First-principles data

We ran r2SCAN on CuP3 (Im-3) and found that its volume is 16.5 Å³ per atom. When BiHf (P4/nmm) is calculated with r2SCAN, the volume is 27.4 Å³ per atom. We ran r²SCAN+rVV10 on Bi9K23O24 (Cm) and found that its volume is 21.2 Å³ per atom. We ran PBEsol on BeGa2Pt2 (P-3m1) and found that its volume is 14.7 Å³ per atom. We ran r2SCAN on B4Hf3Se (P-6m2) and found that its volume is 12.0 Å³ per atom. When Hf4STe (P63/mmc) is calculated with r2SCAN, the volume is 21.3 Å³ per atom. We ran r²SCAN+rVV10 on H2PdRb6 (C2/m) and found that its volume is 54.8 Å³ per atom. We ran r2SCAN on Li2Cu5S5 (C2) and found that its volume is 15.7 Å³ per atom. We ran r²SCAN+D4 on monoclinic Te2V (C2/m) and found that its volume is 26.2 Å³ per atom. We ran r²SCAN+U on Fe2O5P (C2/c) and found that its volume is 11.2 Å³ per atom. When it is measured, the volume is 11.10 Å³/atom (diffraction). We ran r2SCAN on MnP-type GePd (Pnma) and found that its volume is 16.1 Å³ per atom. When it is measured, the volume is 15.75 Å³/atom (diffraction). We ran r²SCAN+rVV10 on NbSiTe (P4/nmm) and found that its volume is 21.0 Å³ per atom. When CsO4Re (I41/a) is calculated with PBE0, the volume is 22.3 Å³ per atom. We ran r2SCAN on Pt6S11Sb (P2/m) and found that its volume is 21.1 Å³ per atom. When Sb7Te13 (P-3m1) is calculated with rev-vdW-DF2, the volume is 32.6 Å³ per atom. We ran r²SCAN+rVV10 on Al2Dy4LiO12Ta (P-1) and found that its volume is 10.8 Å³ per atom. When C5MnN2Si6 (Pnnm) is calculated with r2SCAN, the volume is 10.4 Å³ per atom. We ran rev-vdW-DF2 on Sb5Te11 (R-3m) and found that its volume is 33.2 Å³ per atom. We ran r2SCAN on CsInSb4 (I-4m2) and found that its volume is 37.4 Å³ per atom. When Ni2Rh2Sc4SnTe3 (Cmm2) is calculated with r²SCAN+rVV10, the volume is 19.6 Å³ per atom. We ran r2SCAN on Al10Fe21Ta9 (P4/m) and found that its volume is 12.5 Å³ per atom. We ran r2SCAN on AlLi2Tl (F-43m) and found that its volume is 18.0 Å³ per atom. We ran vdW-DF3-opt2 on NbTeS4 (P21/c) (no spin) and found that its volume is 24.9 Å³ per atom. When CoReSi3 (Pbcn) is calculated with r2SCAN, the volume is 13.1 Å³ per atom. When B1 CV is calculated with r2SCAN, the volume is 8.9 Å³ per atom. When it is measured, the volume is 9.14 Å³/atom (diffraction). When KLiSn2Te3 (Pmn21) is calculated with r²SCANh, the volume is 32.5 Å³ per atom. When AlAs2Cu (P-421m) is calculated with r²SCANh, the volume is 20.2 Å³ per atom. When PbS2Sn (P21/m) is calculated with r²SCAN+rVV10, the volume is 25.3 Å³ per atom. We ran r²SCAN+rVV10 on Cd2Hg3P12Zn (C2221) and found that its volume is 21.4 Å³ per atom. When Bi4FO11Rb4 (P4/mmm) is calculated with r²SCAN+rVV10, the volume is 15.3 Å³ per atom. We ran r²SCAN+rVV10 on BeSnN2 (I-42d) and found that its volume is 10.9 Å³ per atom. We ran r²SCAN+rVV10 on MgTe2Zn (I-42d) and found that its volume is 30.7 Å³ per atom.